Simulation summary

Mg<sub>2</sub>Sc<sub>2</sub>Pt<sub>3</sub> (R-3m, #166), (0001) plane strained biaxially by -1.5% / SCAN+rVV10 / density of electronic states g(E) within roughly 0.2 eV on either side of the Fermi level 0.506 states/eV per atom / E<sub>strained</sub> − E<sub>unstrained</sub> 6.167 meV atom⁻¹ / mean in-plane stress σ<sub>∥</sub> (positive = tensile) -3.525 GPa
TaCo<sub>2</sub> (Fd-3m, #227) / AM05 / theoretical energy band gap 0.00 eV
Cr3Co (Pm-3n) / LDA / total magnetic moment per atom 0.00 Bohr magnetons per atom
C<sub>7</sub>H<sub>8</sub>O<sub>2</sub>Te (P-1, #2), +0.75% [010] uniaxial strain / HSEsol / theoretical energy band gap 2.96 eV
MnGaAl<sub>3</sub> (Imma, #74), +1.5% biaxial strain in (001), no Poisson relaxation / PBEsol (remark: doubtful) / E<sub>strained</sub> − E<sub>unstrained</sub> 5.457 meV atom⁻¹
Co<sub>2</sub>CuPtIr<sub>2</sub>Si<sub>6</sub> (Pm, #6) / r²SCAN / mass density 9.144 g/cm3 / avg. NN distance r<sub>NN</sub> 2.293 Å / lattice parameter a 6.052 Å / b lattice parameter 3.756 Å / lattice constant c 7.666 Å / conventional-cell β 104.4 °
BaAsP<sub>2</sub> (P-1, #2) / r²SCAN / B<sub>0</sub> 43 GPa
C<sub>5</sub>H<sub>12</sub>Cl<sub>2</sub>N<sub>4</sub>OZn (P-1, #2), under an applied pressure of 3 GPa / HSE06+D3(BJ) / volume 9.0 Å³/atom [experiment: C5H12Cl2N4OZn (P-1) at ambient pressure: volume 11.14 Å³/atom (100 K, diffraction)]